First-principles data

crystal  space group  case  measured  theory  remark  result
cubic perovskite PbHfO3  -  -  -  DFT (PBEsol)  -  ρ_calc 10.31 g cm⁻³; mean nearest-neighbor separation 2.230 Å; lattice parameter along the a axis 4.118 Å; average Hf-site bond length (6 nearest neighbors) 2.059 Å
tetragonal KBiZr2O6  I-42m, No. 121  -  -  DFT (r2SCAN)  -  ρ_calc 6.360 g cm⁻³; mean nearest-neighbor separation 2.198 Å; lattice parameter along the a axis 5.723 Å; average Zr-site bond length (6 nearest neighbors) 2.102 Å
monoclinic Ti7C2N5  C2/m, No. 12  C2/m order with 43% unlike pairs  -  DFT (PBEsol)  -  ρ_calc 5.358 g cm⁻³; mean nearest-neighbor separation 2.100 Å; lattice parameter along the a axis 9.482 Å; b 4.225 Å; length of lattice vector c 6.706 Å; β (conventional cell) 98.10 degrees
monoclinic Sn5CdO6  Cm, No. 8  -  -  DFT (PBEsol)  -  ρ_calc 6.645 g cm⁻³; mean nearest-neighbor separation 2.158 Å; lattice parameter along the a axis 15.38 Å; b 3.830 Å; length of lattice vector c 6.859 Å; β (conventional cell) 97.24 degrees
cubic VPtSi  F-43m, No. 216  -  -  DFT (PBE)  -  ρ_calc 9.198 g cm⁻³; mean nearest-neighbor separation 2.524 Å; lattice parameter along the a axis 5.828 Å; average Pt-site bond length (8 nearest neighbors) 2.524 Å
RbVBr3  P63/mmc  -  a = 7.408, c = 6.28 Å (diffraction)  DFT (PBE)  -  ρ_calc 3.872 g cm⁻³; mean nearest-neighbor separation 2.872 Å; lattice parameter along the a axis 7.551 Å; length of lattice vector c 6.534 Å; average Br-site bond length (2 nearest neighbors) 2.646 Å
InAlO3  I4/mcm  -  -  DFT (PBEsol)  -  ρ_calc 6.354 g cm⁻³; mean nearest-neighbor separation 1.938 Å; lattice parameter along the a axis 5.252 Å
rhombohedral ordered Sc0.5Ga0.5N  R-3m, No. 166  -  -  DFT (PBEsol)  -  ρ_calc 5.749 g cm⁻³; mean nearest-neighbor separation 2.164 Å
tetragonal TiTaCr2C2  P4mm, No. 99  -  -  DFT (PBEsol)  -  ρ_calc 8.998 g cm⁻³; mean nearest-neighbor separation 2.000 Å; lattice parameter along the a axis 3.058 Å; length of lattice vector c 7.040 Å; average Ta-site bond length (5 nearest neighbors) 2.159 Å
trigonal Cs2PtSi2  P-3m1, No. 164  -  -  DFT (PBEsol)  -  ρ_calc 3.998 g cm⁻³; mean nearest-neighbor separation 2.753 Å; lattice parameter along the a axis 6.120 Å; length of lattice vector c 6.622 Å; mean first-shell distance ⟨R⟩ for the Si site 2.114 Å
tetragonal CoRuCu  I4mm, No. 107  -  -  DFT (PBE)  -  ρ_calc 10.10 g cm⁻³; mean nearest-neighbor separation 2.503 Å; lattice parameter along the a axis 2.617 Å; length of lattice vector c 10.73 Å; average Ru-site bond length (12 nearest neighbors) 2.593 Å
orthorhombic MoCr2Ge6  C222, No. 21  -  -  DFT (PBE)  -  ρ_calc 8.069 g cm⁻³; mean nearest-neighbor separation 2.591 Å; lattice parameter along the a axis 4.764 Å; b 8.219 Å; length of lattice vector c 6.682 Å; average Ge-site bond length (10 nearest neighbors) 2.694 Å
monoclinic Cd3In2GeO8  Cm, No. 8  -  -  DFT-LDA  -  ρ_calc 6.913 g cm⁻³; mean nearest-neighbor separation 2.043 Å; lattice parameter along the a axis 18.05 Å; b 3.277 Å; length of lattice vector c 6.296 Å; β (conventional cell) 97.92 degrees
trigonal Cd2AsI  P3m1, No. 156  -  -  DFT (PBEsol)  -  ρ_calc 6.286 g cm⁻³; mean nearest-neighbor separation 2.756 Å; lattice parameter along the a axis 4.198 Å; length of lattice vector c 7.385 Å; mean first-shell distance ⟨R⟩ for the Cd site 2.869 Å
trigonal SnReS3Te  P3m1, No. 156  -  -  PBE+D3(BJ)  -  ρ_calc 6.758 g cm⁻³; mean nearest-neighbor separation 2.603 Å; lattice parameter along the a axis 3.307 Å; length of lattice vector c 13.71 Å; average Sn-site bond length (6 nearest neighbors) 2.927 Å
face-centered cubic Ru  -  -  Ru (hcp, P63/mmc): density 12.41 g/cm³ (298 K, uncertain)  DFT (PBEsol)  -  ρ_calc 12.54 g cm⁻³; mean nearest-neighbor separation 2.665 Å; lattice parameter along the a axis 3.769 Å; average Ru-site bond length (12 nearest neighbors) 2.665 Å
TaSiGe2  P3m1  -  -  DFT (PBEsol)  -  ρ_calc 6.557 g cm⁻³; mean nearest-neighbor separation 2.448 Å; lattice parameter along the a axis 3.756 Å; length of lattice vector c 14.69 Å; average Ta-site bond length (4 nearest neighbors) 2.520 Å
trigonal ordered WSe0.5Te1.5  P3m1, No. 156  -  -  PBE+D3(BJ)  -  ρ_calc 9.946 g cm⁻³; mean nearest-neighbor separation 2.665 Å; lattice parameter along the a axis 3.442 Å; length of lattice vector c 13.50 Å; average W-site bond length (6 nearest neighbors) 2.679 Å
monoclinic ordered Cd0.5Zn0.5Se0.5Te0.5  Pm, No. 6  -  -  DFT (PBE)  -  ρ_calc 5.386 g cm⁻³; mean nearest-neighbor separation 2.603 Å
antiperovskite Ca3SnO  Pm-3m, No. 221  +1.5% biaxial strain in the (001) plane  -  DFT (PBE)  -  ρ_calc 3.659 g cm⁻³; mean nearest-neighbor separation 2.628 Å; minimum first-shell distance around O 2.399 Å; longest center-to-vertex distance in the O coordination polyhedron 2.455 Å; lattice strain perpendicular to the (001) planes -0.836 %
hexagonal Ti4AlC2Bi  P-6m2, No. 187  -  -  DFT (PBEsol)  -  ρ_calc 6.427 g cm⁻³; mean nearest-neighbor separation 2.323 Å; lattice parameter along the a axis 3.149 Å; length of lattice vector c 13.59 Å; average Bi-site bond length (12 nearest neighbors) 3.068 Å
tetragonal Be12Ta  I4/mmm, No. 139  -  density 4.1 g/cm³, a = 7.322, c = 4.247 Å (ThMn12 type, X-ray diffraction)  DFT (PBE)  -  ρ_calc 4.282 g cm⁻³; mean nearest-neighbor separation 2.161 Å; lattice parameter along the a axis 7.310 Å; length of lattice vector c 4.197 Å; average Ta-site bond length (20 nearest neighbors) 2.683 Å
trigonal ordered W0.5Mo0.5Se2  P3m1, No. 156  -  -  r2SCAN+rVV10  -  ρ_calc 8.102 g cm⁻³; mean nearest-neighbor separation 2.545 Å; lattice parameter along the a axis 3.299 Å; length of lattice vector c 12.95 Å; average Mo-site bond length (6 nearest neighbors) 2.545 Å
rhombohedral FeCo3Se8  R-3, No. 148  -  -  DFT (PBE)  -  ρ_calc 7.225 g cm⁻³; mean nearest-neighbor separation 2.403 Å; lattice parameter along the a axis 8.241 Å; length of lattice vector c 10.13 Å; average Se-site bond length (4 nearest neighbors) 2.448 Å
monoclinic In2NAs  Pm, No. 6  -  -  DFT (PBEsol)  -  ρ_calc 6.249 g cm⁻³; mean nearest-neighbor separation 2.308 Å; lattice parameter along the a axis 6.720 Å; b 3.881 Å; length of lattice vector c 12.98 Å; β (conventional cell) 90.44 degrees
tetragonal FeGa2S4  P-42m, No. 111  -  -  DFT (PBEsol)  not the ground state  ρ_calc 3.814 g cm⁻³; mean nearest-neighbor separation 2.273 Å; lattice parameter along the a axis 5.138 Å; length of lattice vector c 5.335 Å; average S-site bond length (3 nearest neighbors) 2.285 Å
orthorhombic ordered AlP0.25As0.75  Pmm2, No. 25  -  -  DFT (PBE)  -  ρ_calc 3.299 g cm⁻³; mean nearest-neighbor separation 2.438 Å
trigonal TaCrN2  P3m1, No. 156  spins alternating (10-11) planes  -  DFT (PBEsol)  -  ρ_calc 9.664 g cm⁻³; mean nearest-neighbor separation 1.946 Å
Sr2TiGeO6  Fm-3m  -  -  DFT (PBEsol)  -  ρ_calc 5.706 g cm⁻³; mean nearest-neighbor separation 2.068 Å; lattice parameter along the a axis 7.697 Å; average Ti-site bond length (6 nearest neighbors) 1.950 Å
Ge3C  P-4m2  -  -  DFT (PBE)  -  ρ_calc 5.424 g cm⁻³; mean nearest-neighbor separation 2.192 Å; lattice parameter along the a axis 3.645 Å; length of lattice vector c 5.298 Å; average C-site bond length (4 nearest neighbors) 2.123 Å
trigonal NbHf3Se2Te6  P3m1, No. 156  -  -  rev-vdW-DF2  -  ρ_calc 7.659 g cm⁻³; mean nearest-neighbor separation 2.807 Å; lattice parameter along the a axis 3.782 Å; length of lattice vector c 27.16 Å; average Nb-site bond length (6 nearest neighbors) 2.754 Å
monoclinic Pb2Si3C5  Cm, No. 8  -  -  DFT (PBE)  -  ρ_calc 6.963 g cm⁻³; mean nearest-neighbor separation 1.970 Å; lattice parameter along the a axis 11.04 Å; b 3.330 Å; length of lattice vector c 8.283 Å; β (conventional cell) 118.9 degrees